We ran r2SCAN meta-GGA on trigonal BaSi2 [P-3m1] (-2.4% uniaxial strain along [11-20]) and found that its mean atomic volume is 25.3 Å³ per atom. In experiments on unstrained BaSi2 (P-3m1), the volume is 25.20 Å³/atom (diffraction). When cubic ZrCu₂In [Fm3̄m, cubic] (at 2 GPa) is calculated with DFT (PBEsol), the mean atomic volume is 15.7 Å³ per atom. Experimentally, ZrCu2In (Fm-3m) at ambient pressure has a volume of 16.15 Å³/atom (diffraction). We ran r2SCAN meta-GGA on monoclinic YCuSnSe₂S [Cc, monoclinic] and found that its mean atomic volume is 23.9 Å³ per atom. When tetragonal Sc₃Ti₃W₂Zn₄ [I4/mmm, tetragonal] is calculated with HSE06 hybrid DFT, the mean atomic volume is 17.5 Å³ per atom. We ran PET-OMAD-S (machine-learned potential) on tetragonal AgCuTl₂S₄ [I4̄, tetragonal] and found that its mean atomic volume is 23.3 Å³ per atom. When tetragonal AgGa₄AlTe₈ [P4̄2m, tetragonal] is calculated with DFT (PBEsol), the mean atomic volume is 30.2 Å³ per atom. When BaTa2F6 [P-31m] is calculated with r2SCAN meta-GGA, the mean atomic volume is 14.9 Å³ per atom. We ran r2SCAN meta-GGA on monoclinic Rb₂SrCd₂S₄ [C2/m, monoclinic] (+1% biaxial strain in the (001) plane) and found that its mean atomic volume is 29.4 Å³ per atom. When TaNb5As2P4 [Imm2] (-1% biaxial strain in the (001) plane) is calculated with DFT (PBEsol), the mean atomic volume is 15.9 Å³ per atom. We ran MACE-MPA-0 (machine-learned potential) on tetragonal Mn₃CoSn₈ [P422, tetragonal] and found that its mean atomic volume is 20.0 Å³ per atom. We ran PET-OMAD-S+D3(BJ) (machine-learned potential) on rhombohedral LuCoH₆ [R3̄m, rhombohedral] (+2.25% biaxial strain in the (0001) plane) and found that its mean atomic volume is 6.9 Å³ per atom. We ran r2SCAN+D3(BJ) on monoclinic SbSeCl [C2/m, monoclinic] and found that its mean atomic volume is 27.5 Å³ per atom. We ran HSE06 hybrid DFT on orthorhombic WCo₂ [Cmcm, orthorhombic] and found that its mean atomic volume is 11.7 Å³ per atom. When tetragonal BaMn₂Bi₂ [I4/mmm, tetragonal] (at 2 GPa) is calculated with HISS, the mean atomic volume is 29.6 Å³ per atom. When cubic NbRhCo₄ [F4̄3m, cubic] is calculated with PET-OMat-S (machine-learned potential), the mean atomic volume is 12.4 Å³ per atom. When IrRh3 [P-6m2] is calculated with DFT (PBEsol), the mean atomic volume is 13.7 Å³ per atom.